Computed values

## HgMgSeTe [R3m, #160]
PBEsol results
remark: without LO-TO splitting
ω_max(Γ): 283 cm^-1

## Nb2MoS8 [C2/m, #12]
HSE06 results
calculated band-gap energy: 0.00 eV

## CsK2AsO4 [I-42m, #121], +1% uniaxial deformation along [110]
PBEsol results
remark: doubtful
directional harmonic mean hole mass ⟨1/mh*⟩⁻¹: 3.252 mₑ

## W2Co3Ag3 [Amm2, #38], under +0.75% shear between [100] and [001]
PET-OMat-S (machine-learned potential) results
E_strain: 0.125 meV per atom
shearing stress: 0.345 GPa

## AlSc2CSn [P4/mmm]
r2SCAN results
formation energy: -0.64 eV atom⁻¹

## Ti2Rh [I4/mmm, #139], +3% strain along [001], no Poisson relaxation
revTPSS results
density of states N(E) averaged over approximately EF ± 0.2 eV: 0.476 states/eV per atom
average Fermi velocity: 4.053 10⁵ m/s

## cesium dichlorobromide [P63/mmc, #194], under biaxial strain of +1% in the (0001) plane
r2SCAN results
calculated minimum vertical band gap: 2.903 eV

## W2CrS4Se2 [P3m1]
r²SCAN+rVV10 results
a-axis lattice constant: 3.179 Å
c lattice constant: 19.47 Å
crystal density: 6.875 g/cm³
mean nearest-neighbor separation: 2.410 Å

## BAl4P4As [R3m, #160]
r2SCAN results
formation energy: -0.48 eV atom⁻¹

## MnFeIr2Co2In2 [I222]
vdW-DF2 results
density of states N(E) averaged over approximately EF ± 0.4 eV: 0.607 states/eV per atom
spin polarization P close to the Fermi level: 6.12 %
largest atomic spin magnetic moment: 3.213 Bohr magnetons

## K2BaCd2S4 [C2/m, #12]
v2-sregTM results
remark: doubtful
directional harmonic mean hole mass ⟨1/mh*⟩⁻¹: 1.150 mₑ

## PbGe2Si5 [Pmm2, #25]
PBEsol results
reflectivity R(λ = 589 nm): 47.62 %
index of refraction at 589 nm: 5.054
imaginary refractive index (589 nm): 1.396
index of refraction at 193 nm: 0.712
imaginary refractive index (193 nm): 2.465

## BaMnSb2O8 [C2/m], spins 120° spiral
LDA results
largest atomic spin magnetic moment: 2.538 Bohr magnetons
energy relative to the ferromagnetically initialized state: -20.07 meV per Mn atom

## LuCuO2 [P63/mmc, #194]
MACE-MPA-0 (machine-learned potential) results
B0: 127 GPa

## U2Ni3Al [P63/mmc, #194]
LDA results
magnetic moment per atom: 0.19 μB/atom

## SrCuMnGe2 [F222, #22], F222 configuration
r2SCAN results
remark: not the ground state
density of states N(E) averaged over approximately EF ± 0.4 eV: 0.308 states/eV per atom
spin polarization P close to the Fermi level: 12.05 %
largest atomic spin magnetic moment: 3.967 Bohr magnetons

## Tl2TaCl2Br4 [C2/m, #12]
MACE-MPA-0 (machine-learned potential) results
formation energy: -1.15 eV atom⁻¹

## ZrPd2In [P4/mmm]
MACE-MPA-0 (machine-learned potential) results
isotropic shear modulus μ (Hill approximation): 17.46 GPa
VRH-averaged elastic modulus E: 48.71 GPa
second-order elastic constant C11: 104.8 GPa
second-order elastic constant C12: 101.8 GPa
second-order elastic constant C13: 58.39 GPa
second-order elastic constant C33: 80.92 GPa

## zinc aluminate spinel [Fd-3m, #227], +0.5% uniaxial deformation along [110]
vdW-DF3-opt1 results
calculated band-gap energy: 3.99 eV

## zinc telluride
Stillinger-Weber (force field) results
isotropic aggregate VP: 3.712 km/s
transverse acoustic velocity vT in polycrystalline form: 1.882 km/s
Debye temperature ΘD from the average sound velocity: 205.8 K
experimental value: longitudinal speed of sound 3.8 km/s (298 K), Debye temperature 225.3 K (from elastic constants, ultrasonic elastic constants at low temperature)

## MnCo4Ni [P2/m, #10], in the unit cell of MnCo4Pd
r2SCAN results
mean nearest-neighbor separation: 2.510 Å
⟨dNN⟩ (Ni site, 12-fold coordination): 2.592 Å

## Ti6O [P-31c], +3.6% biaxial strain in the (10-10) plane
GFN1-xTB (tight binding) results
E_strain: 31.93 meV per atom
average in-plane normal stress (+ tensile, − compressive): 8.278 GPa

## Pb2TeS [P4/mmm, #123]
LDA results
calculated band-gap energy: 0.00 eV

## corundum-type vanadium sesquioxide [R-3c, #167], under biaxial strain of +1% in the (11-20) plane
LDA results
remark: doubtful
V/N: 9.2 Å^3/atom
experimental value: unstrained V2O3 (R-3c): volume 9.88 Å³/atom (diffraction)